Simulation summary

[GGA-PBEsol] InGa3Al2P6 (space group P-4m2, no. 115), (110)-plane biaxial strain: -3%, cell clamped out of plane (remark: doubtful): total (electronic + ionic) dielectric constant = 12
[PBE+D3(BJ)] In2GaSeS3 (space group P3m1), at 4.5 GPa: unit-cell edge length a = 3.826 Å, c lattice constant = 12.41 Å, calculated density = 5.011 g/cm³, nearest-neighbor distance averaged over all atoms = 2.441 Å, shortest In nearest-neighbour distance = 2.492 Å, longest center-to-vertex distance in the In coordination polyhedron = 2.736 Å
[GGA-PBEsol] TaWMo6 (space group Pm, no. 6), -1% equibiaxial strain in (001): average volume per atom = 15 Å³ per atom
[PET-OMat-S (machine-learned potential)] Ca2HfMnBi4 (space group P-4m2, no. 115): average volume per atom = 28 Å³ per atom
[GGA-PBEsol] Sr2OI2 (space group Cmmm, no. 65): E_form = -2.1 eV atom⁻¹
[rev-vdW-DF2] CuGaO2 (space group Cmc21, no. 36): E_form = -1.2 eV atom⁻¹
[DFT-LDA] HfN (space group P63mc, no. 186): E_form = -1.9 eV atom⁻¹ [experiment: HfN (Fm-3m): formation enthalpy = -368.84 kJ/mol (298 K)]
[GGA-PBE] CrCo10Cu4Sn5 (space group R-3m, no. 166): magnetic moment = 0.2 μB/atom
[PBE+D3(BJ)] NbMoS4 (space group P-6m2, no. 187), -0.5% axial strain in the [11-20] direction: theoretical energy gap = 0.0 eV
[GGA-PBE] L10 CoPd, collinear AFM, moments changing sign from one (001) plane to the next: DOS within ~0.4 eV of EF = 1.460 states/eV per atom, largest local magnetic moment (spin contribution) = 1.963 μB, ΔE vs. the FM-initialized calculation = 59.71 meV per Co atom [experiment: Co0.5Pd0.5 (alloy, Fm-3m): ordered moment = 1.97 μB (for Co, magnetic diffuse neutron scattering)]
[GGA-PBEsol] Ti2GaSeS2 (space group C2, no. 5): shortest Ga nearest-neighbour distance = 2.463 Å, longest center-to-vertex distance in the Ga coordination polyhedron = 2.657 Å
[vdW-DF-cx] corundum-type V2O3: magnetic moment = 0.0 μB/atom
[GGA-PBE] Hg4TeSeS2 (space group Fmm2, no. 42): DOS within ~0.2 eV of EF = 0.461 states/eV per atom
[GW (G0W0 from LDA)] cubic diamond (C): theoretical energy gap = 5.7 eV [experiment: band gap = 5.47 eV (diamond, undoped)]
[DFT-LDA] Pb2AlTaO6 (space group P4/mmm, no. 123): direction-averaged hole mass mh (harmonic mean) = 0.467 m_e
[PBE0@PBE] Sn6Ge2SSe5Te2 (space group Pm, no. 6): theoretical direct gap Eg,dir = 1.959 eV